DFT results

Co2 Mn2 O7 (#43) was studied in r²SCAN, where its largest atomic spin magnetic moment equals 2.640 μB.
Within GGA-PBEsol, Cr1 N4 Nb2 W1 (#38) (-2% (001) biaxial strain) is found to have a volume of 10 Å³ per atom.
Ga2S3 (P-3m1) was studied in PBE+D3(BJ), where its c$_{44}$ equals 8.63 GPa.
Al1 La2 O6 Sc1 (#123) (at the lattice parameters of La$_{2}$FeAlO$_{6}$) was studied in GGA-PBEsol, where its theoretical E$_{g}$ (direct) equals 2.729 eV.
Within MACE-MPA-0 (machine-learned potential), C1 N4 Ti4 V1 (#71) (-0.8% (001) biaxial strain) is found to have a volume of 9 Å³ per atom.
Ba2 Mn1 Mo1 O6 (#225) (+4.5% (001) biaxial strain) was studied in RPBE, where its total magnetic moment per atom equals 0.4 μB per atom.
Within SevenNet-l3i5 (machine-learned potential), diplatinum silicide (#225) is found to have an incompressibility of 208 GPa.
51R-SiC (R3m) (-0.75% uniaxial strain along [0001]) was studied in GGA-PBEsol, where its E$_{strained}$ − E$_{unstrained}$ equals 0.978 meV/atom and its applied uniaxial stress (σ > 0 for tension) equals -4.053 GPa.
TiSiC2 (P63mc) (-3% uniaxial strain along [0001]) was studied in PBE0, where its theoretical band gap equals 2.8 eV.
Fe2 Ni1 Pt1 (#139) was studied in EAM (force field), where its volume equals 12 Å³ per atom.
Measurements on unstrained PtGa2 (CaF2 type, Fm-3m) find a band gap of 0 eV (a metal, no gap). fluorite-type PtGa$_{2}$ (#225) (+1.6% (001) biaxial strain) was studied in LDA, where its theoretical band gap equals 0.0 eV.
Within ADP (force field), Nb7 Zr1 (#10) (-1.5% (100) biaxial strain) is found to have an E$_{strained}$ − E$_{unstrained}$ of 6.049 meV/atom and a ⟨σ$_{∥}$⟩ (tension positive) of -3.678 GPa.
Within LDA, CdMgS2 (P-6m2) is found to have a theoretical band gap of 0.8 eV.
Within revPBE, Nb1 W1 (#65) (at p = 12 GPa) is found to have a theoretical band gap of 0.0 eV.
Within PW91, EuGe2-type barium silicide is found to have a density of electronic states g(E) within roughly 0.2 eV on either side of the Fermi level of 0.294 states/eV per atom and a mean magnitude of the group velocity on the Fermi surface of 5.450 10⁵ m/s.
Within r²SCAN, Al6 O1 Zr10 (#162) (-2.4% (11$\bar{2}$0) biaxial strain) is found to have a density of electronic states g(E) within roughly 0.4 eV on either side of the Fermi level of 0.759 states/eV per atom.
Within AM05, Li2InSn (Fm-3m) (at 8 GPa) is found to have a theoretical band gap of 0.0 eV.
Bi4 Se1 Te5 (#166) was studied in MACE-MPA-0 (machine-learned potential) (remark: doubtful: it includes the strain energy of another functional's geometry), where its ΔE$_{f}$ equals -0.3 eV per atom.
As3 In6 P2 Sb1 (#157) ([0001] axis strained uniaxially by -3%) was studied in PET-OMAD-S+D3(BJ) (machine-learned potential), where its volume equals 27 Å³ per atom.
Within PET-MAD-S 1.6 (machine-learned potential), Al2 B4 N3 P3 (#156) (remark: doubtful: it includes the strain energy of another functional's geometry) is found to have a ΔE$_{f}$ of 0.0 eV per atom.
Fe1 Mn1 Ni3 Pd3 (#10) was studied in MACE-MPA-0 (machine-learned potential), where its incompressibility equals 167 GPa.
sodium bromide (#221) was studied in r²SCAN, where its harmonic mean of the directional hole effective masses equals 0.995 m_e.
Ge5 Se4 Te1 (#12) (at p = 0.5 GPa) was studied in GGA-PBEsol, where its volume equals 22 Å³ per atom.
Within HSE, C2 Si1 Sn1 (#115) ([100] axis strained uniaxially by +1.6%) is found to have a theoretical E$_{g}$ (direct) of 2.603 eV.
Within HSE, a 2D sheet of S4 Sc2 Zn1 (at the lattice parameters of ZnAl$_{2}$S$_{4}$) (remark: doubtful: this k-mesh is coarse for a metal) is found to have a work function φ of 7.3 eV.
Cu1 W1 (#166) was studied in EAM (force field), where its volume equals 15 Å³ per atom.
Experimentally, Pd (Fm-3m) has a shear modulus of 48 GPa (polycrystal, 298 K) and a Young's modulus of 123 GPa (polycrystal, 293 K). dhcp Pd (P63/mmc) was studied in GGA-PBEsol, where its density of electronic states g(E) within roughly 0.2 eV on either side of the Fermi level equals 2.165 states/eV per atom, its mean magnitude of the group velocity on the Fermi surface equals 2.377 10⁵ m/s, its Voigt–Reuss–Hill shear modulus equals 46.01 GPa, its Young's modulus (Voigt–Reuss–Hill average) equals 128.4 GPa, its c$_{11}$ equals 268.4 GPa and its c$_{12}$ equals 191.1 GPa.
Ge1 O4 Sn1 (#113) was studied in HSEsol, where its theoretical band gap equals 2.8 eV.
Mo1 O6 W1 (#99) was studied in GGA-PBE, where its volume equals 14 Å³ per atom.
Within GGA-PBEsol, a sheet of BiSbTe3 is found to have an electron affinity (EA) of 4.4 eV.
In experiments on BaTe (Fm-3m), the volume is 42.62 Å³/atom (diffraction). rock-salt barium monotelluride (#225) was studied in PET-MAD-S 1.6 (machine-learned potential), where its volume equals 44 Å³ per atom.
Within GGA-PBEsol, Ge7 Si1 (#215) (+0.8% (111) biaxial strain) is found to have a unit-cell edge length a of 5.676 angstrom, a theoretical density of 4.872 g/cm3, an average nearest-neighbor distance ⟨d$_{NN}$⟩ of 2.439 angstrom, a shortest Ge–X distance (X in the first shell) of 2.421 angstrom, a maximum first-shell Ge–neighbour separation r$_{max}$ of 2.470 angstrom and a relative change in the (111) interplanar spacing of -0.313 %.